Calculated properties

## In2AsSb [I-42d], (110) surface, 13.4 Å film
MS-B86bl results
theoretical energy gap: 0.6 eV
expt.: InAs0.50Sb0.50 (alloy, zinc blende, F-43m): band gap = 0.11 eV (film, 5 K, magneto-infrared transmission)

## CdHgSSe [Pmn21], (100) surface, 4.2 Å film
HISS results
theoretical energy gap: 3.0 eV

## Mg2IrZn2 [C2/c]
DFT (r2SCAN) results
theoretical energy gap: 0.0 eV

## Pt2PdSn6(10-10) surface [P-3m1, No. 164], 3.9 Å thick
hybrid DFT (HSE06) results
theoretical energy gap: 0.0 eV

## BaLaGeSn [Amm2, No. 38]
r2SCAN+D3(BJ) results
theoretical energy gap: 0.0 eV

## CsSnBi(10-10) surface [P63mc, No. 186], 7.9 Å thick
hybrid DFT (HSE06) results
theoretical energy gap: 0.0 eV

## Hf8Sn [I4/mmm], (101) surface, 7.8 Å film
hybrid DFT (HSE06) results
theoretical energy gap: 0.0 eV

## PbHfO3(11-20) surface [R-3, No. 148], 5.6 Å thick
HSE12s results
theoretical energy gap: 4.0 eV
expt.: bulk PbHfO3 (perovskite, Pbam): band gap = 3.4 eV (optical measurement)

## Cu2InAlS3Te [P1, No. 1]
DFT-LDA results
theoretical energy gap: 0.5 eV

## VNiGe(010) surface [P21/m, No. 11], 6.1 Å thick
hybrid DFT (HSE06) results
theoretical energy gap: 0.0 eV

## SrCF [C2/m], (010) surface, 4.1 Å film
HSEsol results
theoretical energy gap: 4.6 eV

## LaScRhSi2(100) surface [I-4m2, No. 119], 6.2 Å thick
DFT-LDA results
theoretical energy gap: 0.0 eV

## Zr2TaTiO8 [C222, No. 21]
hybrid DFT (HSE06) results
remark: doubtful: the run may have ended in a false, metastable or unconverged electronic or spin state
theoretical energy gap: 1.5 eV

## AuCu3(100) surface [I4/mmm, No. 139], 3.7 Å thick
hybrid DFT (HSE06) results
theoretical energy gap: 0.0 eV
expt.: bulk AuCu3 (phase not stated): band gap = 0 eV (metallic, no gap)

## Pt4CuGa(110) surface [C2/m, No. 12], 10.8 Å thick
DFT (r2SCAN) results
theoretical energy gap: 0.0 eV

## Sn2S3Se [Cm]
HSE06@PBE results
theoretical energy gap: 1.8 eV

## Ni4Au2Cu2Ag [Cm, No. 8]
hybrid DFT (HSE06) results
theoretical energy gap: 0.0 eV

## HfFe2Ge(110) surface [Fm-3m, No. 225], 8.4 Å thick
DFT (r2SCAN) results
theoretical energy gap: 0.0 eV

## Sr4O3F2 [C2/m]
DFT-LDA results
theoretical energy gap: 3.3 eV

## WAlO4 [C2/m, No. 12]
HSE12 results
theoretical energy gap: 2.8 eV

## Cs2TlSb [P21/m, No. 11]
DFT (PBEsol) results
theoretical energy gap: 0.3 eV

## Na2O [P42/mnm, No. 136]
DD-RSH-CAM results
theoretical energy gap: 3.7 eV

## CaY8(110) surface [I4/mmm, No. 139], 22.6 Å thick
DFT-LDA results
theoretical energy gap: 0.0 eV

## PtIn2 [Fm-3m]
LAK results
theoretical energy gap: 0.0 eV